According to GGA-PBE, ZrW2 (space group Fd-3m) has a lattice constant a of 7.655 Å, a density of 13.59 g/cm³, a mean distance to the nearest neighbour of 2.862 Å, a shortest distance from W to its first shell of neighbours of 2.707 Å and a longest distance from W to its first shell of neighbours of 2.707 Å. In experiments on it, a = 7.615 Å (diffraction) and the density is 14.31 g/cm³ (Cu2Mg type).

At the GGA-PBEsol level, Al$_8$Cu$_3$Ni (space group C2) shows a density of states within about 0.4 eV of the Fermi level of 0.370 states/eV per atom.

At the GGA-PBEsol level, Mn$_2$Sb$_2$Sc (space group P$\bar{3}$m1) (+2.4% biaxial strain in the (0001) plane) shows a lattice constant a of 4.362 Å, a lattice constant c of 6.546 Å, a density of 6.131 g/cm³, a mean distance to the nearest neighbour of 2.670 Å, a shortest distance from Sc to its first shell of neighbours of 2.969 Å and a longest distance from Sc to its first shell of neighbours of 2.969 Å.

At the WC level, layered LiMoO$_2$ (space group R$\bar{3}$m) shows a density of states within about 0.2 eV of the Fermi level of 0.242 states/eV per atom and a mean Fermi velocity of 6.623 10⁵ m/s.

At the rev-vdW-DF2 level, PbSb$_2$Si (space group R3m) (at 1 GPa) shows a volume of 29.8 Å³ per atom.

At the PET-OMat-S (machine-learned potential) level, Cd$_3$HgS$_3$Se (space group P3m1) shows a volume of 27.3 Å³ per atom.

According to GGA-PBE, Mg2HfSnO6 (space group R3) (remark: doubtful) has a hole mass (harmonic mean over directions) of 2.532 m_e.

At the GGA-PBEsol level, rock-salt hafnium nitride (-0.5% biaxial strain in the (001) plane) (remark: without LO-TO splitting) shows a top optical phonon of 526 cm⁻¹.

According to HSE06@PBE, GaInO$_3$ (space group R3c) (+3% uniaxial strain along [0001]) has a calculated smallest direct gap of 3.214 eV. When unstrained GaInO3 (β-Ga2O3 type, C2/m) is measured, the band gap is 3.3 eV (approximate).

At the r²SCAN level, BrCsI$_2$Sn (space group Imma) (Imma order) shows a volume of 45.3 Å³ per atom.

At the LAK level, PbSr (space group Cmcm) (+2% uniaxial strain along [100]) shows a density of states within about 0.2 eV of the Fermi level of 0.385 states/eV per atom and a mean Fermi velocity of 4.491 10⁵ m/s.

According to WC, Si (space group Ia-3) (remark: doubtful) has an elastic Debye temperature of 614.9 K. When it is measured, the Debye temperature is 517 K (polycrystal, calorimetric, low-temperature heat capacity).

At the r²SCAN level, As$_2$Ga$_3$P (space group Cc) shows a lattice constant a of 6.848 Å, a lattice constant b of 11.86 Å, a lattice constant c of 6.846 Å, a density of 4.939 g/cm³, a mean distance to the nearest neighbour of 2.393 Å and a β of the conventional cell of 109.4 °.

At the LDA level, Sr2CaZr3O9 (space group Cmmm) shows a density of 5.119 g/cm³, a mean distance to the nearest neighbour of 2.176 Å, a lattice constant a of 5.798 Å, a lattice constant b of 17.36 Å, a lattice constant c of 4.079 Å and a mean distance from the Zr site to its 6 nearest neighbours of 2.048 Å.

According to GGA-PBE, Hf$_2$N$_5$Nb$_2$Ti (space group I4mm) has a density of states within about 0.2 eV of the Fermi level of 0.368 states/eV per atom.

At the GGA-PBEsol level, beryllium oxide (BeO) (space group P4$_2$/mnm) (+1% biaxial strain in the (001) plane) shows a calculated band gap of 6.94 eV. Measurements on unstrained BeO (P63mc) find a band gap of 10.59 eV (ground-state structure, not zinc-blende; at Γ).

At the GGA-PBE level, rock-salt InN (space group Fm-3m) shows a bulk modulus of 156 GPa. In experiments on InN (Fm-3m), the bulk modulus is 170 GPa (rocksalt).

At the PET-OMat-S (machine-learned potential) level, tetrairon nitride (Fe$_4$N) (space group Pm$\bar{3}$m) shows a lowest optical phonon at the zone centre (negative if imaginary) of 139.4 cm⁻¹.

At the GGA-PBE level, In5Sn (space group R32) shows a density of states within about 0.2 eV of the Fermi level of 0.515 states/eV per atom.

According to PET-MAD-S 1.6 (machine-learned potential), zinc-blende aluminum phosphide (at 1.5 GPa) has a volume of 20.2 Å³ per atom.

At the PET-OMAD-S (machine-learned potential) level, Sn2Pb3CGe4 (space group Imm2) shows an energy of formation of 0.47 eV per atom.

According to rigid-ion Morse (force field), Mg$_5$O$_6$Zn (space group C2/m) (-1.2% uniaxial strain along [100]) has a volume of 9.4 Å³ per atom.

According to GGA-PBEsol, InO$_3$W (space group Pm$\bar{3}$m) (started as R3c) has a calculated band gap of 0.00 eV.

According to MACE-MPA-0 (machine-learned potential), rutile tin dioxide has an energy relative to the Pa-3 structure of -100.9 meV/atom.